Within PBEsol, cubic FeBiO3 (remark: not the ground state) is found to have a largest spin moment on one atom of 3.526 μB. Experiment gives FeBiO3 (rhombohedrally distorted perovskite, R3c) an ordered moment of 4.11 μB (single crystal, for Fe). Within HSE03, LiVPO5 (space group No. 62) is found to have a largest spin moment on one atom of 1.009 μB. AcFeO6I (space group No. 149) was studied in rSCAN, where its largest spin moment on one atom equals 3.954 μB. PtMn (space group No. 123) (+1% biaxial strain in the (100) plane) was studied in MS-PBEl, where its largest spin moment on one atom equals 3.829 μB. Experiment gives unstrained PtMn (P4/mmm) an ordered moment of 4.3 μB (for Mn, atomically ordered). VSe (space group P63/mmc) (+2.4% biaxial strain in the (10-10) plane) was studied in HSE06 (remark: not the ground state), where its largest spin moment on one atom equals 2.740 μB. Within HSE12s, Mn2HfWO8 (space group No. 65) is found to have a largest spin moment on one atom of 3.836 μB. Mn2IrO4 (space group No. 74) (Imma order with 46% unlike pairs) was studied in LDA (remark: not the ground state), where its largest spin moment on one atom equals 4.315 μB. CdMnTe2 (space group No. 160) was studied in r2SCAN (remark: not the ground state), where its largest spin moment on one atom equals 4.445 μB. U2CoS5 (space group No. 15) (+1.5% biaxial strain in the (001) plane) was studied in HSE06, where its largest spin moment on one atom equals 1.896 μB, its energy relative to the unstrained cell equals 2.960 meV/atom and its mean in-plane stress, positive in tension equals 1.572 GPa. Within HSE06, NiZrO3 (space group No. 148) (on the lattice of NiTiO3) is found to have a largest spin moment on one atom of 1.706 μB. GeTiSe3 (space group No. 148) (at 4.5 GPa) was studied in HSE06+D3(BJ) (remark: doubtful: a missing or small moment may come from starting with too little spin, or none), where its largest spin moment on one atom equals 0.002 μB. CrNiF6 (space group No. 148) (-3% biaxial strain in the (0001) plane, other dimensions held) was studied in LDA (remark: doubtful: the run may have ended in a false, metastable or unconverged electronic or spin state), where its largest spin moment on one atom equals 0.000 μB. Within HSE03, Ba2IrCuO6 (space group I4/m) (+3% biaxial strain in the (100) plane) (remark: doubtful) is found to have a largest spin moment on one atom of 1.644 μB. Within HSE06, SrRhO3 (space group No. 74) is found to have a largest spin moment on one atom of 0.589 μB. Within TASK, C10H14FeN4O12 (space group No. 2) (at 4 GPa) is found to have a largest spin moment on one atom of 3.894 μB. Within r2SCAN, Sr2CuSeO6 (space group No. 87) is found to have a largest spin moment on one atom of 0.639 μB. Within HISS, alpha-O (space group C2/m) (+2% uniaxial strain along [010]) is found to have a largest spin moment on one atom of 0.661 μB. Within r2SCAN, KFeO3 (space group No. 221) is found to have a largest spin moment on one atom of 2.996 μB, a Poisson's ratio (Hill average) of 0.210, a longitudinal speed of sound in a polycrystal of 7.841 km/s, a transverse speed of sound in a polycrystal of 4.751 km/s and an elastic Debye temperature of 701.9 K. Within r2SCAN, RbVS2O8 (space group No. 12) (on the lattice of KVS2O8) is found to have a largest spin moment on one atom of 1.857 μB. Within PBEsol+U, Li2BaCrO4 (space group I-42m) (spins up-up-down-down) is found to have a largest spin moment on one atom of 1.537 μB and an energy relative to the parallel start of -0.453 meV per Cr atom. CuSO4 (space group I-4) (on the lattice of AgSO4) was studied in PBEsol, where its largest spin moment on one atom equals 0.617 μB. Experiment gives unstrained CuSO4 (Pnma) an ordered moment of 0.83 μB (for Cu, 4.2 K). Na2CuF4 (space group No. 14) was studied in PBEsol, where its largest spin moment on one atom equals 0.705 μB. H4CrNBr3 (space group No. 173) was studied in HSE06, where its largest spin moment on one atom equals 3.775 μB. Within HSE06, MnO (space group No. 166) is found to have a largest spin moment on one atom of 4.509 μB. Measurements on it find an ordered moment of 4.7 μB (NaCl type, rhombohedrally distorted, for Mn).